Calculations on Ba2F3N3Ru2 [Fmm2] with GGA-PBE yield a V/N of 19.6 Å3/atom.
With GGA-PBE, we obtain for AlGa2P2Sb [Imm2] ((001)-plane biaxial strain: -2.25%) a V/N of 23.1 Å3/atom.
Calculations on chalcopyrite copper gallium diselenide (under an applied pressure of 4 GPa) with GGA-PBE yield a V/N of 22.1 Å3/atom. When CuGaSe2 (I-42d) at ambient pressure is measured, the volume is 21.76 Å³/atom (293 K, diffraction).
Calculations on nickel arsenide [P6_3/mmc] (starting prototype: wurtzite) with GGA-PBEsol yield a V/N of 16.5 Å3/atom. Experimentally, it has a volume of 14.07 Å³/atom (diffraction).
With GGA-PBE, we obtain for TiIn3N4 [Pm-3m] a V/N of 12.3 Å3/atom.
With GFN1-xTB (tight binding), we obtain for ordered Sn0.25Ge0.75 [P3m1] (uniaxial strain ε = -2.4% along [0001]) a V/N of 26.0 Å3/atom.
With GGA-PBEsol, we obtain for N3Nb2V [P-6m2] a V/N of 9.9 Å3/atom.
Calculations on BiGe2O6Ta [Amm2] with GGA-PBEsol yield a V/N of 15.2 Å3/atom.
Calculations on Mn2O8SSe [Amm2] (spin-restricted) with PBEsol+U yield a V/N of 10.7 Å3/atom.
With MACE-MPA-0 (machine-learned potential), we obtain for Mo2CoS4 [C2/m] (-0.75% biaxial strain in the (010) plane) a V/N of 15.1 Å3/atom. Experimentally, unstrained Mo2CoS4 (C2/m) has a volume of 15.82 Å³/atom (diffraction).
With BLYP, we obtain for AlSb [F-43m] a V/N of 31.7 Å3/atom. In the lab, AlSb (F-43m) shows a volume of 28.86 Å³/atom (diffraction).
Calculations on CuTi [Cmcm] with GGA-PBEsol yield a V/N of 13.8 Å3/atom. Measurements on CuTi (P4/mmm) find a volume of 14.08 Å³/atom (diffraction).
Calculations on B4C2Gd2Rh9 [P6/mmm] with PBE+U yield a V/N of 13.6 Å3/atom.
With PET-OMat-S (machine-learned potential), we obtain for ordered PdGe0.5Si0.5 [Pmn2_1] a V/N of 15.8 Å3/atom.
With LDA, we obtain for Mo3N2V [C2/m] a V/N of 11.3 Å3/atom.
With optB86b-vdW, we obtain for Al2CuTa [I4/mmm] a V/N of 15.4 Å3/atom.
Calculations on AlCs2GaS4 [C2] ((001)-plane biaxial strain: +1.2%) with r²SCAN yield a V/N of 32.0 Å3/atom.
With MACE-MPA-0 (machine-learned potential), we obtain for zinc-blende boron phosphide [F-43m] a V/N of 11.6 Å3/atom. In experiments on it, the volume is 11.77 Å³/atom (diffraction).
With rev-vdW-DF2, we obtain for Ge2S3Sc2Se2 [P3m1] a V/N of 21.7 Å3/atom.
Calculations on LaAlO3 [I4/mcm] with r²SCAN yield a V/N of 10.9 Å3/atom. Experimentally, LaAlO3 (Pm-3m) has a volume of 11.08 Å³/atom (diffraction).
With SevenNet-l3i5 (machine-learned potential), we obtain for CuOScTe [Pmm2] ((001)-plane biaxial strain: +3%) a V/N of 19.5 Å3/atom.
With PET-OMat-S (machine-learned potential), we obtain for IrMn3Mo3Pt [Pm] a V/N of 13.6 Å3/atom.
With GGA-PBE, we obtain for O4Pb2Ru [I4/mmm] a V/N of 14.3 Å3/atom.
Calculations on CaCdMnO4 [I4mm] with GGA-PBEsol yield a V/N of 11.3 Å3/atom.
With optB88-vdW, we obtain for ordered MoS0.5Te1.5 [Imm2] ((010)-plane biaxial strain: +1%) a V/N of 25.8 Å3/atom.
With SevenNet-0 (machine-learned potential), we obtain for HfO6Pb2Ti [Pmm2] a V/N of 14.0 Å3/atom.
With MACE-MPA-0 (machine-learned potential), we obtain for Al4AsP2Sb [P-42m] (uniaxial strain ε = -2.4% along [110]) a V/N of 23.0 Å3/atom.
With SevenNet-l3i5 (machine-learned potential), we obtain for CNa6O [P-6m2] a V/N of 17.7 Å3/atom.
Calculations on zinc-blende GaN [F-43m] with PET-MAD-S 1.6 (machine-learned potential) yield a V/N of 11.4 Å3/atom. As measured, GaN (P63mc) has a volume of 11.52 Å³/atom (diffraction).
With LDA, we obtain for hexagonal diamond silicon ((0001)-plane biaxial strain: +3.6%) a V/N of 20.9 Å3/atom. Experiment gives unstrained Si (Fd-3m) a volume of 20.02 Å³/atom (300 K, diffraction).
With GGA-PBE, we obtain for Co3GeHfSi3Ti [Pm] a V/N of 13.6 Å3/atom.
With GGA-PBE, we obtain for Nb2Se3 [P2_1/m] a V/N of 20.6 Å3/atom. Experiment gives it a volume of 20.02 Å³/atom (diffraction).